## smithsonite (ZnCO3), +0.8% biaxial strain parallel to (0001)
PBEsol results
average volume per atom: 9.4 Å³/atom
observed: unstrained ZnCO3 (R-3c): volume = 9.39 Å³/atom (diffraction)

## ScCdSi (P-6m2)
r2SCAN results
ΔEf: -0.28 eV atom⁻¹

## Co3Pt2Cu3 (P-4m2), uniaxial strain ∥ [001]: +2.25%
BLYP results
net magnetization: 0.73 Bohr magnetons per atom

## FeCoSn2 (P2/m)
PBEsol results
net magnetization: 0.36 Bohr magnetons per atom

## GeSi2O6 (C222)
r2SCAN results
remark: doubtful
directional harmonic mean hole mass ⟨1/mh*⟩⁻¹: 3.073 mₑ

## AgSi2 (I4/mcm)
PBE results
density of states within about 0.2 eV of the Fermi energy: 0.415 states/eV per atom

## Ni3Cu (I4/mmm), uniaxial strain ∥ [110]: -1.5%
MEAM (force field) results
average volume per atom: 11.1 Å³/atom

## Ga2AlSbAs2 (P3m1)
PBE results
minimum optical phonon frequency ω_min at the Γ point (imaginary modes negative): 48.33 cm^-1

## Cs2SeBr6 (Fm-3m)
PBEsol results
average volume per atom: 33.8 Å³/atom

## H2HfTeO6 (R-3)
r2SCAN results
minimum optical phonon frequency ω_min at the Γ point (imaginary modes negative): -1430 cm^-1

## spinel ZnNi2O4
LDA results
remark: doubtful: it includes the strain energy of another functional's geometry
ΔEf: -1.33 eV atom⁻¹

## SrV2O6 (Fm-3m)
PET-MAD-S 1.6+D3(BJ) (machine-learned potential) results
Voigt–Reuss–Hill shear modulus: 134.2 GPa
aggregate Young's modulus Y (VRH): 331.6 GPa
elastic stiffness coefficient c11: 425.9 GPa
elastic stiffness coefficient c12: 100.4 GPa
elastic stiffness coefficient c44: 117.9 GPa
Hill-averaged Poisson ratio: 0.235

## SiC (P6_3mc), +1.6% biaxial strain parallel to (0001)
Tersoff (force field) results
average volume per atom: 10.4 Å³/atom
observed: unstrained SiC (R3m): volume = 10.33 Å³/atom (diffraction)

## PdTe2 (P-3m1), at a pressure of 1.5 GPa
PBE results
a-axis lattice constant: 4.069 Å
c-axis lattice parameter: 5.119 Å
density ρ: 8.181 g/cc
mean nearest-neighbour distance: 2.719 Å
shortest bond length from Pd to its first coordination sphere: 2.719 Å
maximum first-shell Pd–neighbour separation r_max: 2.719 Å
observed: PdTe2 (CdI2 type, P-3m1) at ambient pressure: a = 4.04 Å, density = 8.29 g/cm³ (polycrystal)

## VMoS2Se2 (P3m1)
PBE+D3(BJ) results
density of states within about 0.2 eV of the Fermi energy: 0.295 states/eV per atom
spin polarization around the Fermi energy: -37.19 %
largest on-site spin moment: 0.730 Bohr magnetons

## RbKNb2O6 (P4/mmm), uniaxial strain ∥ [001]: -1.6%
PBEsol results
average volume per atom: 12.7 Å³/atom

## tetragonal BaTiO3 (P4mm), -0.75% biaxial strain in the (100) plane
PET-MAD-S 1.6 (machine-learned potential) results
average volume per atom: 12.8 Å³/atom
observed: unstrained BaTiO3 (P4mm): volume = 12.85 Å³/atom (diffraction)

## BiPb2TaO6 (C2/m)
PBE results
average electron effective mass: 0.45 mₑ

## FeCoNi2 (Pmm2), -2% biaxial strain parallel to (001)
PBEsol results
maximum first-shell Co–neighbour separation r_max: 2.474 Å
lattice strain perpendicular to the (001) planes: 2.245 %

## In2NBr (R3m), at 2 GPa
PBEsol results
directional harmonic mean hole mass ⟨1/mh*⟩⁻¹: 0.833 mₑ

## B3NP2 (Imm2)
PBE results
directional harmonic mean hole mass ⟨1/mh*⟩⁻¹: 0.289 mₑ

## Ga7PAs6 (R3)
PBEsol results
elastic stiffness coefficient c13: 33.71 GPa
elastic stiffness coefficient c33: 147.2 GPa
elastic stiffness coefficient c44: 39.65 GPa
Hill-averaged Poisson ratio: 0.242
Vickers hardness HV from an empirical formula: 6.732 GPa
polycrystalline longitudinal elastic wave velocity vl: 5.038 km/s

## TaNb2MoCo8 (R3m), +2% biaxial strain in the (0001) plane, other dimensions held
PBEsol results
density of states within about 0.4 eV of the Fermi energy: 1.541 states/eV per atom
spin polarization around the Fermi energy: -6.10 %
largest on-site spin moment: 0.467 Bohr magnetons
E_strain: 17.17 meV/atom
half-trace of the in-plane stress tensor (compression negative): 11.38 GPa

## TaWCrC (P-3m1), P-3m1 order with 17% unlike pairs
rSCAN results
density of states within about 0.4 eV of the Fermi energy: 0.712 states/eV per atom

## TaNbV2O10 (P4), uniaxial strain ∥ [001]: +2.4%
PBEsol results
theoretical minimum direct band gap: 1.774 eV

## Cu2In2S3Se (C2)
PBE results
remark: doubtful: it includes the strain energy of another functional's geometry
ΔEf: -0.47 eV atom⁻¹

## NaMgAs (P4/nmm), uniaxial strain ∥ [100]: -0.5%
PET-OMat-S+D3(BJ) (machine-learned potential) results
average volume per atom: 21.9 Å³/atom
observed: unstrained NaMgAs (P4/nmm): volume = 23.18 Å³/atom (diffraction)

## TiV2NbO8 (Cmmm)
r2SCAN+D3(BJ) results
remark: doubtful: it includes the strain energy of another functional's geometry
ΔEf: -2.88 eV atom⁻¹

## YLuAl2O6 (P-3m1), -3.6% biaxial strain parallel to (0001)
MACE-MPA-0 (machine-learned potential) results
average volume per atom: 11.3 Å³/atom

## CuPt-ordered GaAlAs2 (R3m), -1% biaxial strain in the (0001) plane
PBE+D3(BJ) results
theoretical minimum direct band gap: 0.928 eV

## Bi2O2Se (I4/mmm), at a pressure of 4.5 GPa
PBE results
a-axis lattice constant: 3.873 Å
c-axis lattice parameter: 12.10 Å
density ρ: 9.681 g/cc
mean nearest-neighbour distance: 2.505 Å
shortest bond length from Se to its first coordination sphere: 3.249 Å
maximum first-shell Se–neighbour separation r_max: 3.873 Å
observed: Bi2O2Se (I4/mmm) at ambient pressure: a = 3.891, c = 12.213 Å (diffraction)

## tetradymite-type Sb2SeTe2 (R-3m), uniaxial strain ∥ [0001]: +2.4%
PBE+D3(BJ) results
a-axis lattice constant: 4.166 Å
c-axis lattice parameter: 30.01 Å
density ρ: 6.381 g/cc
mean nearest-neighbour distance: 2.987 Å
shortest bond length from Se to its first coordination sphere: 2.998 Å
maximum first-shell Se–neighbour separation r_max: 2.998 Å
observed: unstrained Sb2SeTe2 (R-3m): a = 4.188, c = 29.937 Å (302 K, diffraction)